| Formula | Symmetry | Method | Cell volume per atom [Å³ per atom] | lab value |
|---|---|---|---|---|
| ScTaTcIr | F-43m | r²SCAN | 16.1 | - |
| Zr$_{2}$N | I4$_{1}$/amd | r²SCAN | 16.4 | - |
| HgCd$_{2}$ | I4/mmm | r²SCAN+rVV10 | 22.1 | - |
| Nb$_{2}$BeGe$_{2}$ | P4/mbm | r²SCAN | 15.6 | - |
| MgMoN$_{2}$ | P6$_{3}$/mmc | r²SCAN | 9.6 | volume = 9.68 Å³/atom (298 K, diffraction) |
| Sn(NH$_{2}$)$_{2}$F$_{2}$ | C2/m | HSE06+D3 | 9.3 | volume = 9.46 Å³/atom (293 K, diffraction) |
| Sr$_{3}$CdTa$_{2}$O$_{9}$ | P-3m1 | r²SCAN | 13.9 | - |
| CuAuCl$_{4}$ | C2/c | optB86b-vdW | 24.2 | - |
| Cs2NaGaI6 | Fm-3m | r²SCAN+rVV10 | 40.5 | - |
| KBa2Au3 | P-3m1 | r²SCAN | 31.2 | - |
| LiHg$_{2}$In$_{2}$ | Immm | r²SCAN | 22.6 | - |
| In$_{3}$Sn | Pm-3m | r²SCAN | 26.5 | - |
| BaPd$_{2}$P$_{4}$ | I4/mmm | r²SCAN | 19.9 | - |
| Ag$_{4}$PbSI$_{4}$ | P3m1 | r²SCAN | 34.0 | - |
| AlRhO3 | P63/mmc | r²SCAN | 9.8 | - |
| SnBrF$_{3}$ | Cmc2$_{1}$ | rev-vdW-DF2 | 20.7 | - |
| Li2CeBr6 | P-31m | r²SCAN+rVV10 | 28.3 | - |
| La$_{3}$B$_{2}$N$_{3}$ | P2/m | r²SCAN | 16.8 | - |
| ThOBr$_{2}$ | P6$_{3}$/mmc | r²SCAN | 26.4 | - |
| PbSn$_{4}$SiO$_{4}$(PO$_{4}$)$_{2}$ | Iba2 | r²SCAN+rVV10 | 16.0 | - |
| LaRhH$_{5}$ | Immm | r²SCAN+rVV10 | 9.6 | - |
| CaCl2 | I4/m | HSE06 | 34.8 | CaCl2 (Pnnm): volume = 28.09 Å³/atom (diffraction) |
| lautite (CuAsS) | Pnma | r²SCAN | 19.3 | volume = 19.37 Å³/atom (diffraction) |
| BaTl$_{2}$In$_{2}$ | I4/mmm | r²SCAN | 31.8 | - |